Calculated properties

1. CsCdGaCl6 (P312): MACE-MPA-0+D3(BJ) (machine-learned potential) (remark: without LO-TO splitting) highest phonon wavenumber at q = 0 (without LO–TO splitting) 273 cm⁻¹
2. Hf₃TiIr₄ (Imm2), ε_biax = -0.5% in the (100) plane: mBEEF cell volume per atom 16.1 Å³/atom
3. BaSn₃Te₄ (Pm3̄m): PET-OMAD-S (machine-learned potential) (remark: doubtful: the cell and its end members may not have kept one structure) enthalpy of mixing ΔH_mix from the Fm3̄m end members SnTe and BaTe 73.04 meV per atom
4. Zr4NiPd (I422): r2SCAN meta-GGA average DOS within approximately ±0.2 eV of the Fermi level 1.019 states/eV per atom
5. BaAg₂SnS₂Se₂ (C2), +2% equibiaxial strain in (001), other strain components zero: r2SCAN meta-GGA computed band-gap energy 0.73 eV
6. Pt₂CuZn (Pmm2): r2SCAN meta-GGA average DOS within approximately ±0.2 eV of the Fermi level 0.374 states/eV per atom, average electron speed at the Fermi level 7.019 10⁵ m/s, isotropically averaged Drude plasma energy 6.246 eV, directionally averaged resistivity–mean free path product 9.876 10⁻¹⁶ Ω m²
7. Ca6SeTe5 (C2/m): DFT (PBEsol) average high-frequency dielectric constant 6.731, isotropically averaged refractive index n(λ → ∞) 2.595
8. CaCu₂Zn₂B (P4/mmm): HSE06 hybrid DFT lowest ω_opt(Γ) (< 0 if imaginary) -91.76 cm⁻¹
9. RbCsHg2As2 (P-3m1): r2SCAN+D3(BJ) (remark: doubtful: it includes the strain energy of another functional's geometry) E_f -0.45 eV per atom
10. TaMoSi4C6 (P3m1): r2SCAN meta-GGA cell volume per atom 11.4 Å³/atom
11. NbCu₂ (P6/mmm), P = 12 GPa: DFT (PBEsol) cell volume per atom 12.6 Å³/atom
12. CoCu₅ (Cmmm), using the PdCu₅ cell parameters: EAM (force field) lowest ω_opt(Γ) (< 0 if imaginary) 116.9 cm⁻¹
13. Rb₄ClBr₃ (Pm3̄m), -1.2% uniaxial deformation along [110]: DFT-LDA computed band-gap energy 3.94 eV
14. FrBiBr6 (R-3): PET-MAD-S 1.6 (machine-learned potential) E_f -0.95 eV per atom
15. Na₄LiI₅ (R3̄m): r2SCAN meta-GGA me* 0.29 m_0
16. YCuOS (R3̄m): r2SCAN meta-GGA me* 0.98 m_0
17. YPd₄Ag (F4̄3m): r2SCAN meta-GGA electrical resistivity at 300 K 29.4 uOhm cm
18. monoclinic ZnWO₄, +2.4% strain along the [001] axis, no transverse cell relaxation: DFT-LDA strain-induced change in total energy 5.703 meV per atom, axial stress under uniaxial loading (tensile positive) 7.027 GPa
19. Lu₂PdAg (P4/mmm), +0.5% uniaxial deformation along [110]: HSE06 hybrid DFT (remark: doubtful) average DOS within approximately ±0.2 eV of the Fermi level 0.514 states/eV per atom, average electron speed at the Fermi level 7.301 10⁵ m/s
20. K₂SnCl₆ (P3̄m1): r2SCAN+rVV10 me* 0.59 m_0
21. NbW₂C (Cmcm): r2SCAN+SOC average DOS within approximately ±0.2 eV of the Fermi level 0.546 states/eV per atom
22. YPd₇ (Fm3̄m): r2SCAN+D3(BJ)-ATM+SOC cell volume per atom 15.8 Å³/atom
23. Na₂CdPbO₄ (I4̄2m): TASK (remark: doubtful) directionally averaged hole effective mass (harmonic mean) 1.756 m_0
24. SrRh₂Ge₂ (I4/mmm): LAK average DOS within approximately ±0.2 eV of the Fermi level 0.293 states/eV per atom
25. HfTiSe₂Te₂ (P3̄m1), +0.5% uniaxial deformation along [112̄0]: rVV10 (remark: without LO-TO splitting) highest phonon wavenumber at q = 0 (without LO–TO splitting) 251 cm⁻¹
26. CsBeAs (P4/nmm): vdW-DF3-opt1 lowest ω_opt(Γ) (< 0 if imaginary) 58.36 cm⁻¹
27. VMoP₂ (P3̄m1): HSE06 hybrid DFT lowest ω_opt(Γ) (< 0 if imaginary) 228.9 cm⁻¹
28. Ba₂NF (R3̄m), P = 6 GPa: DFT (PBEsol) cell volume per atom 20.3 Å³/atom
29. Ba2AgAu4Sb3 (P-4m2): r2SCAN+SOC cell volume per atom 25.9 Å³/atom
30. MgTi₂W (P4/mmm): N12 ΘD (elastic) 314.9 K
31. Li₂Ca₂Br₃Cl₃ (P1): rev-vdW-DF2 cell volume per atom 25.7 Å³/atom
32. gamma-Mg₂GeO₄: DFT (PBEsol) cell volume per atom 10.1 Å³/atom [lab value: volume 10.01 Å³/atom (diffraction)]